Q: What does GGA-PBE give for PtNiCu2Al4 in Pmmm (-3% biaxial strain in the (001) plane)?
A: The a-axis lattice constant is 2.914 Å, the lattice parameter b is 5.749 Å, the c lattice constant is 6.339 Å, the ρ is 7.645 g cm⁻³, the average nearest-neighbor distance is 2.560 Å and the minimum distance from Al to its nearest neighbors is 2.531 Å.

Task: estimate the r²SCAN result for CSi9 in #82.
Answer: calculated smallest direct gap 1.354 eV

Task: estimate the r²SCAN result for RbBiRu2O6 in #123.
Answer: calculated VBM–CBM gap 0.00 eV

Task: estimate the GGA-PBE result for PdNi2 in #71.
Answer: mean density of states in a window of roughly ±0.2 eV centred on E_F 1.592 states/eV per atom, average Fermi velocity 2.489 10⁵ m/s, spin polarization ratio near the Fermi energy -82.26 % and largest single-site spin moment (m_max) 0.744 μB

Task: estimate the GGA-PBE result for Tm3Ni6Al2 in #229.
Answer: formation energy -0.60 eV/atom

Q: What does GGA-PBEsol give for SbTaO4 in #65?
A: The formation energy is -2.13 eV/atom.

Q: What does GGA-PBE give for ordered Cd0.5Zn0.5O in #8 (-2% equibiaxial strain in (001))?
A: The d_max from Cd to its first coordination shell is 2.250 Å and the ε_zz (z normal to the (001) plane) is 2.300 %.

Q: What does HSE give for V6O7F5 in #5?
A: The largest single-site spin moment (m_max) is 1.527 μB.

Task: estimate the r²SCAN result for La3Zr3In2C2 in #115 (at the lattice parameters of Sr3Zr3In2C2).
Answer: average nearest-neighbor distance 2.607 Å and average nearest-neighbor distance at the 2-coordinate La site 2.572 Å

Q: What does LDA give for Ir2RhCoAl4 in P4/mmm (remark: doubtful: it includes the strain energy of another functional's geometry)?
A: The formation energy is -0.87 eV/atom.

Task: estimate the GFN1-xTB (tight binding) result for GaP in #194.
Answer: E − E_ZB 405.1 meV/atom

Q: What does LAK give for ReTe2 in #194 (remark: doubtful: it includes the strain energy of another functional's geometry)?
A: The formation energy is 0.21 eV/atom.

Q: What does HSE06+D3(BJ)-ATM give for cubic SrRuO3 (remark: doubtful)?
A: The magnetic moment per atom is 0.40 μB per atom.
When SrRuO3 (orthorhombic perovskite, Pnma) is measured, the saturation moment per atom is 0.32 μB (single crystal, magnetization).

Task: estimate the SevenNet-l3i5 (machine-learned potential) result for SnSi2O6 in #5 (ε_biax = +2.4% in the (100) plane, all other strains zero).
Answer: E_strain 3.631 meV/atom and average in-plane stress (σ_xx + σ_yy)/2 (tensile > 0) 1.577 GPa

Q: What does LAK give for ordered Hf0.5Ti0.5O2 in #30 (+2.4% equibiaxial strain in (001))?
A: The m_h* (harmonic average over directions) is 1.504 mₑ.

Q: What does HSE give for BaFeO3 in #221 (magnetic ordering: ferromagnetic)?
A: The calculated VBM–CBM gap is 0.00 eV.

Task: estimate the GGA-PBEsol result for LiInO2 in #166 (+1.5% [0001] uniaxial strain, lateral dimensions fixed).
Answer: lowest zone-centre optic mode frequency (negative when imaginary) 92.36 1/cm

Q: What does LDA give for a sheet of InBCO (remark: doubtful)?
A: The ionization potential is 7.90 eV.

Q: What does PET-OMAD-S (machine-learned potential) give for MoNbN2 in #187?
A: The bulk modulus is 320 GPa.

Q: What does SevenNet-l3i5 (machine-learned potential) give for VMoCo2Si2 in #115?
A: The bulk modulus is 192 GPa.

Task: estimate the GGA-PBE result for Y3SiN4Br in #215 ([110]–[001] shear strain: +3%).
Answer: E_strain 2.317 meV/atom and shearing stress 1.533 GPa

Task: estimate the PBE+D4 result for Al4NPAs2 in I-4.
Answer: volume per atom 18.2 A^3/atom

Q: What does LAK give for TiSiO4 in #216 (-0.75% equibiaxial strain in (001))?
A: The volume per atom is 20.6 A^3/atom.

Task: estimate the GGA-PBE result for a sheet of ordered Sn0.5Ge0.5O2.
Answer: calculated VBM–CBM gap 2.80 eV